Calculations on Li2GeO3 in Cmc21 with r²SCANh (remark: without LO-TO splitting) yield a highest zone-center phonon frequency of 825 cm⁻¹.

In experiments on TiPd3 (P63/mmc), a = 5.489, c = 8.964 Å (DO24). With DFT-r2SCAN, we obtain for D024 TiPd3 in P63/mmc a lattice constant a of 5.508 Å and a lattice constant c of 8.996 Å.

Measurements on SmBiW2O9 (Pnma) find a = 32.38, b = 5.664, c = 3.996 Å (293 K, diffraction, on the paper's own axes). Calculations on SmBiW2O9 in Pnma, No. 62 with rVV10 yield a lattice constant a of 32.877 Å, a lattice constant b of 5.746 Å and a lattice constant c of 4.019 Å.

With OFR2, we obtain for CeOs4P12 in Im-3, No. 204 an isotropic shear modulus of 126 GPa, an isotropic Young's modulus of 307 GPa, an isotropic Poisson's ratio of 0.223, an elastic constant C11 of 360 GPa, an elastic constant C12 of 97.3 GPa and an elastic constant C13 of 97.3 GPa.

Calculations on jeppeite (K2Ti6O13) in C2/m with BEEF-vdW yield a lattice constant a of 15.872 Å, a lattice constant b of 3.820 Å, a lattice constant c of 9.270 Å and a cell angle β of 100.42 degrees.

Experiment gives CaS (Fm-3m) a highest zone-centre phonon of 229 cm⁻¹ (single crystal, infrared reflection). Calculations on rock salt calcium sulphide in Fm-3m, No. 225 with optB88-vdW (remark: without LO-TO splitting) yield a highest zone-center phonon frequency of 229 cm⁻¹.

Experimentally, KTaO3 (Pm-3m) has a shear modulus of 124 GPa, a Young's modulus of 316 GPa, a Poisson's ratio of 0.27, a C11 of 393.6 GPa and a C12 of 103 GPa (cubic, single crystal, 298 K). With LAK, we obtain for cubic perovskite KTO an isotropic shear modulus of 135 GPa, an isotropic Young's modulus of 333 GPa, an isotropic Poisson's ratio of 0.235, an elastic constant C11 of 456 GPa, an elastic constant C12 of 86.5 GPa and an elastic constant C13 of 86.5 GPa.

Experiment gives Na2MoO4 (Fd-3m) a volume of 13.50 Å³/atom (298 K, diffraction). With revPBE+D3, we obtain for sodium molybdate in Fd-3m, No. 227 a volume of 14 Å³ per atom.

In the lab, NiCl2 (R-3m) shows an ordered moment of 2.11 μB (CdCl2 type, for Ni). With DFT-r2SCAN, we obtain for CdCl2-type nickel(II) chloride a spin moment of Ni of 1.59 μB.

When PtSn (P63/mmc) is measured, the formation enthalpy is -117 kJ/mol, or -0.607 eV per atom (give or take 0.022, at 298 K, by direct calorimetry). With vdW-DF-cx, we obtain for hexagonal PtSn a formation energy of -0.6 eV per atom.

Measurements on LiCrGe2O6 (P21/c) find a volume of 10.79 Å³/atom (295 K, diffraction). With vdW-DF3-opt2, we obtain for LiCrGe2O6 in P2_1/c, No. 14 a volume of 11 Å³ per atom.

Measurements on KZnF3 (Pm-3m) find a C44 of 38.1 GPa. Calculations on perovskite KZnF3 in Pm-3m with DFT-PBEsol yield an elastic constant C33 of 136 GPa, an elastic constant C44 of 33.3 GPa and an elastic constant C66 of 33.3 GPa.